Computed values

| Compound | Symmetry | Case | Theory | Remark | Result | measured |
|---|---|---|---|---|---|---|
| Al4P3As | Amm2 | - | HSE06@PBE | - | theoretical band gap 2.05 eV | - |
| orthorhombic AuHgPb8 | #21 | -3% equibiaxial strain in (010) | vdW-DF-cx | doubtful | density of states at the Fermi level 0.407 states/eV per atom | - |
| trigonal ZrSSe | #156 | - | PBE+D3(BJ) | - | Voigt–Reuss–Hill shear modulus 26.71 GPa; Hill Young's modulus E_H 64.91 GPa; single-crystal elastic constant C11 123.3 GPa; single-crystal elastic constant C12 25.18 GPa; single-crystal elastic constant C13 9.50 GPa | - |
| cubic AlN | #216 | - | r²SCAN | - | mean atomic volume 10.4 Å^3/atom | AlN (P63mc): volume = 10.43 Å³/atom (diffraction) |
| hexagonal ScV2N2Cl | #187 | - | DFT-LDA | - | theoretical band gap 0.00 eV | - |
| orthorhombic Nb2O5 | #55 | - | PBE+D3(BJ) | - | lattice parameter along the a axis 5.559 Å; cell parameter along the b axis 11.96 Å; lattice constant c 3.526 Å; ρ_calc 3.765 g/cc; mean nearest-neighbour (NN) spacing 1.853 Å; shortest distance between niobium and a neighbouring atom 1.799 Å | Nb2O5 (phase not stated): density = 4.47 g/cm³ (given as specific gravity) |
| trigonal CSiO4 | #164 | - | BLYP | - | electron effective mass 0.46 m_e | - |
| orthorhombic FePtPdNi | #47 | +0.75% equibiaxial strain in (010) | DFT-LDA | - | magnetic moment per atom 1.13 μ_B/atom | - |
| trigonal NbS2 | #164 | - | rev-vdW-DF2 | - | lowest Γ-point phonon frequency excluding acoustic modes (imaginary reported as negative) 223.1 cm^-1 | - |
| BaSrHgAs2 | P3m1 | - | GGA-PBE | doubtful | DOS near E_F (about ±0.2 eV) 0.100 states/eV per atom | - |
| Ni7Si4 | P-6m2 | - | GGA-PBEsol | - | DOS near E_F (about ±0.4 eV) 0.478 states/eV per atom | - |
| orthorhombic Mn3Co3Ga2N2 | #47 | -3% equibiaxial strain in (100), other strain components zero | GGA-PBEsol | - | magnetic moment per atom 0.14 μ_B/atom | - |
| PtAg2H2 | Immm | +1.5% uniaxial strain along [010] | PET-MAD-S 1.6 (machine-learned potential) | - | mean atomic volume 12.0 Å^3/atom | - |
| D019 Ti3Al | - | -0.75% equibiaxial strain in (0001) | EAM (force field) | without LO-TO splitting | highest Γ-point phonon frequency 387 cm^-1 | - |
| L10 TiGa | #123 | - | GGA-PBEsol | - | DOS near E_F (about ±0.2 eV) 0.698 states/eV per atom; Fermi-surface average of v_F 4.232 10⁵ m/s | - |
| GeBi2Te4 | - | 2D sheet | optB88-vdW | - | E_f -0.13 eV/atom | - |
| Nd2Fe3MnSi4 | P-4m2 | - | GGA-PBE | - | E_f -0.60 eV/atom | - |
| Mg2LiPd3In2 | P-4m2 | - | optB88-vdW | - | density of states at the Fermi level 0.334 states/eV per atom | - |
| Zr2S3Se | Imm2 | - | GGA-PBEsol | - | ρ_calc 4.265 g/cc; mean nearest-neighbour (NN) spacing 2.566 Å; lattice parameter along the a axis 7.295 Å; cell parameter along the b axis 7.382 Å; lattice constant c 10.34 Å; average Zr-site bond length (6 nearest neighbors) 2.580 Å | - |
| hexagonal ZrSiC2 | #186 | -1% equibiaxial strain in (0001) | GLLB-SC | - | hole effective mass (harmonic mean over directions) 0.730 m_e | - |
| LiRu6P4 | P-6m2 | - | WC | - | theoretical band gap 0.00 eV | - |
| tetragonal ZrS | #129 | -1.5% equibiaxial strain in (001) | GGA-PBEsol | - | DOS near E_F (about ±0.2 eV) 0.653 states/eV per atom | - |
| rhombohedral Ge5SiN8 | #166 | - | GGA-PBEsol | - | mean atomic volume 9.7 Å^3/atom | - |
| orthorhombic WMoSe2Te2 | #44 | +3% strain along [001], no Poisson relaxation | GGA-PBE | - | electron effective mass 0.59 m_e | - |
| trigonal MgGe2WO5 | #156 | under 0.5 GPa pressure | rVV10 | - | theoretical band gap 0.00 eV | - |
| cubic Li2AgBi | #225 | - | DFT-LDA | - | lattice parameter along the a axis 6.501 Å; ρ_calc 7.995 g/cc; mean nearest-neighbour (NN) spacing 2.815 Å | - |
| monoclinic SnSi3O8 | #10 | cell parameters taken from GeSi3O8 | GGA-PBEsol | - | mean nearest-neighbour (NN) spacing 1.767 Å; average Sn-site bond length (6 nearest neighbors) 1.973 Å | - |
| trigonal CsW3Cl9 | #147 | -1.6% equibiaxial strain in (0001) | r²SCAN | - | lattice parameter along the a axis 9.498 Å; lattice constant c 8.976 Å; ρ_calc 4.752 g/cc; mean nearest-neighbour (NN) spacing 2.516 Å; shortest Cs–neighbor distance in the first coordination shell 3.511 Å; longest Cs–neighbour distance in the first coordination sphere 3.523 Å | - |
| FeZnSSe | Cm | +1.6% biaxial strain in the (001) plane | GGA-PBE | - | lattice parameter along the a axis 6.817 Å; cell parameter along the b axis 3.989 Å; lattice constant c 6.679 Å; ρ_calc 4.493 g/cc; mean nearest-neighbour (NN) spacing 2.370 Å; shortest S–neighbor distance in the first coordination shell 2.328 Å | - |
| Cd2HgTe3 | I-4m2 | -0.8% biaxial strain in the (001) plane | HSE06@PBE | doubtful: the k-mesh, or the interpolation on it, may be too coarse | theoretical band gap 0.93 eV | - |
| monoclinic Sr2Ga3Al5 | #3 | ε_[001] = -2.4%, uniaxial | GGA-PBEsol | - | mean atomic volume 21.1 Å^3/atom | - |
| monoclinic ZrTi5N6 | #12 | - | PET-OMAD-S (machine-learned potential) | - | mean atomic volume 9.7 Å^3/atom | - |